| Formula | Symmetry | System | experiment | Theory | Remark | Result |
|---|---|---|---|---|---|---|
| epsilon-iron monosilicide | #198 | +2% biaxial strain in the (111) plane | unstrained FeSi (P213): band gap 0.06 eV (electrical transport) | GW (G0W0@PBE) | doubtful: the step to a band edge, which was taken from another method's bands, may not hold here | computed band-gap energy 0.15 eV |
| tetragonal iron | #139 | - | Fe (γ, Fm-3m): ordered moment 0.7 μB (for Fe, neutron diffraction) | WC | - | mean density of states in a window of roughly ±0.4 eV centred on E_F 1.294 states/eV per atom; largest on-site spin moment 1.537 μB |
| cubic hafnia | #225 | - | - | r2SCAN | - | electron effective mass m* 0.85 m₀ |
| tetragonal KBiHf₂Se₆ | #123 | - | - | LAK | doubtful: the gap is so narrow that the bands may be crossed or inverted | computed band-gap energy 0.13 eV |
| WMoS2Te2 | P3m1 | - | - | rVV10 | - | average volume per atom 22.4 A^3/atom |
| orthorhombic KCo₃Sn₃ | #59 | - | - | PBE | - | average volume per atom 19.6 A^3/atom |
| NiO | - | sheet | - | PBEsol | - | work function Φ 4.92 eV |
| ordered BiScSe₀.₅Te₂.₅ | - | 2D sheet | - | PBE | doubtful | E_vac − E_CBM 3.50 eV |
| orthorhombic Al₆PAs₃Sb₂ | #25 | +1.2% uniaxial strain along [010] | - | LDA | - | maximum first-shell Al–neighbour separation r_max 2.613 Å; mean transverse strain ε_trans -0.329 % |
| cubic europium(II) oxide | #225 | +1% uniaxial strain along [111] | unstrained EuO (Fm-3m): saturation moment per atom 3.4 μB (ground state) | PBE | - | net magnetization 3.47 μB/atom |
| tetragonal ordered Hf₀.₅Ti₀.₅O₂ | #115 | at 12 GPa | - | PBEsol | - | average volume per atom 9.7 A^3/atom |
| orthorhombic Fe₄Co | #69 | +1% biaxial strain in the (001) plane | - | EAM (force field) | - | energy relative to the unstrained structure 2.393 meV/atom; mean biaxial stress (tension positive) 3.232 GPa |
| SnNiBr4 | - | sheet | - | PBEsol | doubtful | net magnetization 0.33 μB/atom |
| monoclinic ZrMo₃N₄ | #12 | - | - | PBEsol | - | computed band-gap energy 0.00 eV |
| orthorhombic Mn₅FeSn₂ | #38 | - | - | r2SCAN | - | net magnetization 2.66 μB/atom |
| trigonal HfSSe | #156 | +4.5% uniaxial strain along [0001], other dimensions held | - | PBE+D3(BJ) | - | energy relative to the unstrained structure 4.723 meV/atom; axial stress under uniaxial loading (tensile positive) 1.378 GPa |